Simulation summary

Compound & Space group & Theory & Result & measured \\
\hline
Sr3Ga2As4 & C2/c & PET-MAD-S 1.6 (machine-learned potential) & formation energy per atom -1.06 eV per atom & - \\
HfPd3 & Pm-3m & HSEsol & volume per atom 15.4 A^3/atom & HfPd3 (P63/mmc): volume = 15.57 Å³/atom (diffraction) \\